Computed values

When Li9Mg2ZnO3 (space group #164) is calculated with DFT-r2SCAN, the volume per atom is 13 Å3/atom. We ran DFT-PBEsol on HfWO5 (space group #12) (uniaxially strained by +1% along [001]) and found that its volume per atom is 14 Å3/atom. In experiments on unstrained MoSi2 (I4/mmm), the volume is 13.42 Å³/atom (diffraction). We ran DFT-r2SCAN on C40 molybdenum disilicide (uniaxially strained by +1.5% along [0001]) and found that its volume per atom is 13 Å3/atom. When La2YScO6 (space group #14) (biaxially strained by +0.8% in the (001) plane) is calculated with DFT-r2SCAN, the volume per atom is 14 Å3/atom. We ran r²SCAN+SOC on TaPd6Zn (space group #123) (P = 12 GPa) and found that its volume per atom is 14 Å3/atom. We ran PET-MAD-S 1.6 (machine-learned potential) on Al3B4N7 (space group #160) and found that its volume per atom is 8 Å3/atom. We ran SOGGA on Mn3Co4Ge (space group #123) and found that its volume per atom is 11 Å3/atom. When Zr5Si4 (space group #166) (biaxially strained by +1.5% in the (0001) plane) is calculated with DFT-PBEsol, the volume per atom is 20 Å3/atom. We ran DFT-HSE06 on Sr3MoO6 (space group #12) (uniaxially strained by -2.25% along [010]) and found that its volume per atom is 15 Å3/atom. We ran BLYP on HfCuIn (space group #189) and found that its volume per atom is 19 Å3/atom. We ran DFT-PBEsol on LaY2Co2B2O3 (space group I4/mmm) and found that its volume per atom is 12 Å3/atom. We ran DFT-r2SCAN on Ir3GaC (space group #221) and found that its volume per atom is 13 Å3/atom.